Simulation summary

Q: What does PET-OMat-S (machine-learned potential) give for NiCuZn2 in Pmmm (-2.4% biaxial strain in the (010) plane)?
A: The wavenumber of the lowest-lying optical phonon at the Brillouin zone centre (negative if imaginary) is 118.2 cm⁻¹.

Task: estimate the DFT (PBEsol) result for MgGeN2 in P3m1 (-1.5% biaxial strain in the (0001) plane).
Answer: wavenumber of the lowest-lying optical phonon at the Brillouin zone centre (negative if imaginary) 146.9 cm⁻¹

Task: estimate the PBE+D3(BJ) result for Sn3S5Se in #156 (-0.75% biaxial strain in the (0001) plane).
Answer: direction-averaged hole mass mh (harmonic mean) 0.514 m0, strain-induced change in total energy 1.202 meV atom⁻¹ and mean in-plane stress (negative in compression) -1.092 GPa

Task: estimate the DFT (PBE) result for BaCaTi2O6 (barium calcium titanium oxide) in #123 (+1.8% shear strain between [110] and [001]).
Answer: mean nearest-neighbour distance 2.091 Å, smallest first-neighbour distance of titanium 1.909 Å and longest Ti–neighbour distance in the first coordination sphere 2.047 Å

Task: estimate the r2SCAN meta-GGA result for A15 Nb3Ge.
Answer: volume per atom 17.0 Å³/atom
In experiments on it, the volume is 17.25 Å³/atom (diffraction).

Task: estimate the rev-vdW-DF2 result for Pb2BiNbO6 (lead bismuth niobium oxide) in #25 (at 6 GPa).
Answer: volume per atom 15.5 Å³/atom

Task: estimate the rev-vdW-DF2 result for CuGe2SnO5 in #156 (+0.75% uniaxial strain along [1-100]).
Answer: density of states N(E) averaged over approximately EF ± 0.2 eV 0.262 states/eV per atom, strain-induced change in total energy 0.301 meV atom⁻¹ and uniaxial stress (tension positive) 0.858 GPa

Task: estimate the DFT (PBEsol) result for the Cr-Mn-Zn compound CrMn3Zn4 in #123 (remark: not the ground state).
Answer: net magnetization 1.43 μB/atom

Task: estimate the DFT (PBE) result for Sn2Zn4SiGeN8 in #1 (-3% biaxial strain in the (001) plane).
Answer: theoretical direct band gap 1.294 eV

Task: estimate the r²SCAN+rVV10 result for W2SSe2Te in #156 (P3m1 order with 9% unlike pairs) (remark: doubtful: it includes the strain energy of another functional's geometry).
Answer: energy per atom referenced to the P3m1-ordered phase with 22% unlike pairs -4.258 meV atom⁻¹

Q: What does DFT (PBEsol) give for CuO2 (copper oxide) in #227?
A: The net magnetization is 0.33 μB/atom.

Task: estimate the EAM (force field) result for Al (at 16 GPa).
Answer: volume per atom 14.1 Å³/atom
In the lab, Al (Fm-3m) at ambient pressure shows a volume of 16.41 Å³/atom (diffraction).

Task: estimate the r2SCAN meta-GGA result for A15 IrMo3 (+0.75% biaxial strain in the (110) plane).
Answer: density of states N(E) averaged over approximately EF ± 0.2 eV 1.150 states/eV per atom, strain-induced change in total energy 2.294 meV atom⁻¹ and mean in-plane stress (negative in compression) 3.309 GPa

Task: estimate the RPBE result for SrO (strontium oxide) in #194 (started as P63/mmc).
Answer: volume per atom 18.1 Å³/atom
Experimentally, SrO (Fm-3m) has a volume of 14.99 Å³/atom (diffraction).

Task: estimate the mBJ result for CdBe4Se5 (cadmium beryllium selenide) in #119 (remark: doubtful).
Answer: direction-averaged hole mass mh (harmonic mean) 0.616 m0

Q: What does DFT (PBE) give for orthorhombic BaI2 (+1.5% uniaxial strain along [100]) (remark: without LO-TO splitting)?
A: The highest phonon wavenumber at q = 0 (without LO–TO splitting) is 98 cm⁻¹.

Q: What does GW (G0W0 from PBE) give for B4PAs2Sb in #25?
A: The theoretical energy gap is 1.19 eV.

Q: What does LDA+U give for a 2D sheet of MnCdCl4 (manganese cadmium chloride)?
A: The highest spin moment of any atom is 4.603 μB.

Q: What does PET-OMAD-S+D3(BJ) (machine-learned potential) give for Hg6S2Se3Te in #156 (+2% biaxial strain in the (0001) plane, other dimensions held)?
A: The strain-induced change in total energy is 8.028 meV atom⁻¹ and the mean in-plane stress (negative in compression) is 2.203 GPa.

Q: What does HSE06 hybrid DFT give for MgS in P63mc (-1.5% biaxial strain in the (11-20) plane)?
A: The theoretical direct band gap is 4.553 eV.

Task: estimate the PET-OMat-S (machine-learned potential) result for In2Ga2AlP5 (indium gallium aluminum phosphide) in #8 (+2% biaxial strain in the (010) plane).
Answer: volume per atom 23.6 Å³/atom

Q: What does GFN1-xTB (tight binding) give for SnSi3C4 in #215 (+0.5% uniaxial strain along [111]) (remark: without LO-TO splitting)?
A: The highest phonon wavenumber at q = 0 (without LO–TO splitting) is 724 cm⁻¹.

Task: estimate the HSEsol result for a sheet of SnSSe.
Answer: theoretical direct band gap 1.135 eV

Task: estimate the SevenNet-l3i5 (machine-learned potential) result for Sr2HfZrO6 (strontium hafnium zirconium oxide) in #53.
Answer: volume per atom 14.2 Å³/atom

Task: estimate the MACE-MPA-0+D3(BJ) (machine-learned potential) result for Ti2N2ClBr in Pmm2 (+1.5% biaxial strain in the (001) plane) (remark: without LO-TO splitting).
Answer: highest phonon wavenumber at q = 0 (without LO–TO splitting) 550 cm⁻¹

Task: estimate the optB88-vdW result for Sn2ZnSe3 (tin zinc selenide) in #139.
Answer: density of states N(E) averaged over approximately EF ± 0.2 eV 0.073 states/eV per atom

Task: estimate the DFT (PBE) result for orthorhombic NiTiSi in #62 (-1% biaxial strain in the (001) plane).
Answer: longest Ni–neighbour distance in the first coordination sphere 2.893 Å and out-of-plane strain ε⊥ for the (001) orientation 0.698 %

Task: estimate the r2SCAN meta-GGA result for Pd2Si (palladium silicide) in #189 (-2.4% uniaxial strain along [1-100]).
Answer: density of states N(E) averaged over approximately EF ± 0.2 eV 0.207 states/eV per atom, strain-induced change in total energy 2.400 meV atom⁻¹ and uniaxial stress (tension positive) -2.339 GPa

Q: What does SevenNet-l3i5 (machine-learned potential) give for AlGaIn2S5O in #8 (-3.6% uniaxial strain along [010])?
A: The volume per atom is 19.7 Å³/atom.

Q: What does r²SCAN+D3(BJ) give for PbGePAs in #160?
A: The theoretical energy gap is 0.52 eV.

Task: estimate the PBE+D3(BJ) result for AlBSb2 in P-6m2.
Answer: density of states N(E) averaged over approximately EF ± 0.4 eV 0.432 states/eV per atom

Q: What does DFT (PBEsol) give for cubic TiBaO3 in #221?
A: The theoretical direct band gap is 1.872 eV.
Experiment gives it a band gap of 3.41 eV (thermal gap from high-temperature equilibrium conductivity (above 600 C), conductivity minimum vs PO2).